Simulation summary

MEAM (force field) gives Mn₅Fe₃ in I4/mmm an elastic constant C44 of 67.70 GPa, a Poisson's ratio (Hill average) of 0.363, a longitudinal speed of sound in a polycrystal of 5.283 km/s, a transverse speed of sound in a polycrystal of 2.451 km/s and an elastic Debye temperature of 357.1 K.
PET-OMat-S+D3(BJ) (machine-learned potential) predicts that Sn₃S₅Se in P3m1 has an elastic constant C44 of 7.21 GPa and a Poisson's ratio (Hill average) of 0.283.
DFT-LDA gives Li₂AgAl in Fm3̄m an elastic constant C44 of 59.97 GPa and a Poisson's ratio (Hill average) of 0.302.
SevenNet-0 (machine-learned potential) gives CdHgSeTe in P3m1 an elastic constant C44 of 8.17 GPa, a Poisson's ratio (Hill average) of 0.396, a longitudinal speed of sound in a polycrystal of 2.735 km/s, a transverse speed of sound in a polycrystal of 1.135 km/s and an elastic Debye temperature of 118.4 K.
SevenNet-0 (machine-learned potential) predicts that Cu2Br3I in P-6m2 has an elastic constant C44 of 10.34 GPa and a Poisson's ratio (Hill average) of 0.387.
PET-OMAD-S (machine-learned potential) gives Sn₃Si₇ in I4̄m2 an elastic constant C44 of 32.68 GPa, a Poisson's ratio (Hill average) of 0.314, a Vickers hardness (empirical estimate) of 4.437 GPa, a longitudinal speed of sound in a polycrystal of 5.302 km/s, a transverse speed of sound in a polycrystal of 2.759 km/s and an elastic Debye temperature of 319.7 K.
r²SCAN+rVV10 predicts that Ir has an elastic constant C44 of 283.8 GPa, a Poisson's ratio (Hill average) of 0.241, a longitudinal speed of sound in a polycrystal of 5.635 km/s, a transverse speed of sound in a polycrystal of 3.291 km/s and an elastic Debye temperature of 448.5 K. In experiments on Ir (Fm-3m), the C44 is 256 GPa (single crystal, 300 K), the Poisson's ratio is 0.26 (fcc, 293 K), the longitudinal speed of sound is 5.38 km/s (298 K), the transverse speed of sound is 3.145 km/s (298 K, quasi-isotropic) and the Debye temperature is 420 K (calorimetric, fit of specific heat).
PET-OMat-S (machine-learned potential) predicts that PtCoNi₂Si₈ in P4mm has an elastic constant C44 of 44.02 GPa, a Poisson's ratio (Hill average) of 0.372, a longitudinal speed of sound in a polycrystal of 5.827 km/s, a transverse speed of sound in a polycrystal of 2.633 km/s and an elastic Debye temperature of 367.9 K.
MACE-MPA-0 (machine-learned potential) predicts that MgCd₄S₅ in R3m has an elastic constant C44 of 12.63 GPa.
r2SCAN meta-GGA gives L12 Pt₃Zn in Pm3̄m an elastic constant C44 of 100.2 GPa, a Poisson's ratio (Hill average) of 0.356, a longitudinal speed of sound in a polycrystal of 4.284 km/s, a transverse speed of sound in a polycrystal of 2.028 km/s and an elastic Debye temperature of 276.8 K.
SevenNet-0 (machine-learned potential) predicts that Mo5RuAl2 in P-4m2 has an elastic constant C44 of 56.71 GPa.
DFT (PBEsol) predicts that CdZn₃Te₄ in P4̄3m has an elastic constant C44 of 27.60 GPa.
DFT (PBE) gives beta-Sn₃N₄ (remark: doubtful) an elastic constant C44 of 36.45 GPa, a Poisson's ratio (Hill average) of 0.339, a Vickers hardness (empirical estimate) of 5.597 GPa, a longitudinal speed of sound in a polycrystal of 5.199 km/s, a transverse speed of sound in a polycrystal of 2.569 km/s and an elastic Debye temperature of 331.3 K. When Sn3N4 (Fd-3m) is measured, the Vickers hardness is 11 GPa (load 1 N).
PET-OMAD-S (machine-learned potential) predicts that CaPb2Bi2 in P-3m1 has an elastic constant C44 of 9.49 GPa.
MACE-MPA-0 (machine-learned potential) gives In₃P₂Sb in I4̄m2 an elastic constant C44 of 30.06 GPa, a Poisson's ratio (Hill average) of 0.323, a Vickers hardness (empirical estimate) of 3.396 GPa, a longitudinal speed of sound in a polycrystal of 4.168 km/s, a transverse speed of sound in a polycrystal of 2.133 km/s and an elastic Debye temperature of 230.0 K.
MACE-MPA-0 (machine-learned potential) predicts that TiNbCo₆ in P4/mmm has an elastic constant C44 of 135.7 GPa.
PET-OMat-S (machine-learned potential) gives TiWMoC₂ in R3m an elastic constant C44 of 111.8 GPa, a Poisson's ratio (Hill average) of 0.284, a longitudinal speed of sound in a polycrystal of 6.274 km/s, a transverse speed of sound in a polycrystal of 3.448 km/s and an elastic Debye temperature of 502.2 K.
PET-OMAD-S (machine-learned potential) predicts that MgCu₂N₂ in P3̄m1 has an elastic constant C44 of 68.86 GPa, a Poisson's ratio (Hill average) of 0.363, a longitudinal speed of sound in a polycrystal of 6.003 km/s, a transverse speed of sound in a polycrystal of 2.781 km/s and an elastic Debye temperature of 430.6 K.
PET-OMAD-S (machine-learned potential) predicts that TaSi₅C₆ in P3m1 has an elastic constant C44 of 47.03 GPa.
r2SCAN meta-GGA gives L12 TiPt₃ in Pm3̄m (same cell size and shape as VPt₃) an elastic constant C44 of 158.2 GPa, a Poisson's ratio (Hill average) of 0.304, a longitudinal speed of sound in a polycrystal of 5.037 km/s, a transverse speed of sound in a polycrystal of 2.673 km/s and an elastic Debye temperature of 362.1 K.
PET-MAD-S 1.6 (machine-learned potential) predicts that TaHfC2 in P63mc (remark: doubtful: it relaxed to a cell whose proportions differ from the given one's by over 8%) has an elastic constant C44 of 89.16 GPa, a Poisson's ratio (Hill average) of 0.340, a longitudinal speed of sound in a polycrystal of 5.093 km/s, a transverse speed of sound in a polycrystal of 2.505 km/s and an elastic Debye temperature of 341.0 K.
PET-MAD-S 1.6 (machine-learned potential) gives Hf₂SiN₄ in I4̄2d an elastic constant C44 of 125.9 GPa, a Poisson's ratio (Hill average) of 0.282, a longitudinal speed of sound in a polycrystal of 6.171 km/s, a transverse speed of sound in a polycrystal of 3.399 km/s and an elastic Debye temperature of 490.1 K.
PET-OMat-S (machine-learned potential) predicts that LaNiLi in P6̄2m has an elastic constant C44 of 22.22 GPa, a Poisson's ratio (Hill average) of 0.321, a longitudinal speed of sound in a polycrystal of 3.525 km/s, a transverse speed of sound in a polycrystal of 1.812 km/s and an elastic Debye temperature of 221.0 K.
DFT (PBE) gives MgGeN₂ in P3m1 an elastic constant C44 of 55.38 GPa, a Poisson's ratio (Hill average) of 0.268, a longitudinal speed of sound in a polycrystal of 7.241 km/s, a transverse speed of sound in a polycrystal of 4.076 km/s and an elastic Debye temperature of 584.7 K.